Comparing methods with experiment: lattice constant c

PdO2 (P42/mnm). Measurements give 3.101 Å (rutile). Calculations give 3.189 Å with PBE and 3.165 Å with PBEsol.

SrZn2P2 (P-3m1). Measurements give 7.101 Å (powder, Guinier X-ray diffraction). Calculations give 7.111 Å with HSE06, 7.021 Å with PBEsol and 7.107 Å with r2SCAN.

CdTlN3O6 (R3). Experiment gives 9.23 Å (diffraction). Calculations give 9.304 Å with HSE06 and 9.151 Å with r2SCAN.

NaS2 (I-42d). Experiment gives 11.788 Å (tetragonal) and 11.789 Å (diffraction). Calculations give 11.53 Å with PBE+D3(BJ) and 11.94 Å with PBE.

PrMn2Si2 (I4/mmm). In the lab it is 10.551 Å (diffraction) and 10.548 Å (diffraction). Calculations give 10.2 Å with PBEsol.

Mn2ZnAs2 (P-3m1). Measurements give 6.572 Å (diffraction). Calculations give 6.606 Å with optB86b-vdW, 6.624 Å with PBE, 6.951 Å with rVV10, 6.641 Å with rev-vdW-DF2, 6.633 Å with vdW-DF3-opt2, 6.583 Å with PBE+U, 6.555 Å with PBEsol and 6.679 Å with optB88-vdW.

Ag7Zr6F31 (R-3). In the lab it is 9.79 Å (diffraction). Calculations give 9.907 Å with HSE06.

CePtIn (P-62m). Measurements give 4.068 Å. Calculations give 4.035 Å with LDA and 4.058 Å with PBEsol.

Ba3Zr2S7 (P42/mnm). Experiment gives 25.371 Å (153 K, diffraction). Calculations give 24.79 Å with LDA, 25.34 Å with MS2, 25.34 Å with HSE06, 25.04 Å with PBEsol, 25.22 Å with vdW-DF3-opt2, 25.41 Å with r2SCAN0, 25.41 Å with PBE and 25.08 Å with HSEsol.

lawrencite (FeCl2). Experiment gives 17.58 Å (lawrencite, rhombohedral) and 17.56 Å (lawrencite). Calculations give 20.5 Å with PBE, 17.55 Å with optB88-vdW, 19.9 Å with PBE0, 18.26 Å with r2SCANh, 18.45 Å with BEEF-vdW, 17.18 Å with LDA, 19.9 Å with HSE06 and 18.24 Å with r2SCAN.

Zr6FeAl2 (P-62m). In the lab it is 3.36 Å (diffraction). Calculations give 3.312 Å with r2SCAN and 3.277 Å with PBEsol.

Hf6FeSn2 (P-62m). Experiment gives 3.426 Å (polycrystal, powder X-ray diffraction). Calculations give 3.377 Å with r2SCAN.

TlSe (I4/mcm). In the lab it is 7.01 Å (TlSe type) and 7.014 Å (TlSe type (tI16)). Calculations give 6.888 Å with LDA.

BaZnSi (P63/mmc). Measurements give 9.683 Å (diffraction). Calculations give 9.676 Å with PBEsol and 9.838 Å with r2SCAN.

CaAl2Si2 (P-3m1). Measurements give 7.131 Å (trigonal CaAl2Si2-type, 298 K, single crystal X-ray diffraction). Calculations give 7.083 Å with PBE, 7.108 Å with r2SCAN and 6.983 Å with PBEsol.

CaPdF4 (I4/mcm). Measurements give 10.57 Å (KBrF4 type). Calculations give 10.53 Å with r2SCAN and 10.46 Å with PBEsol.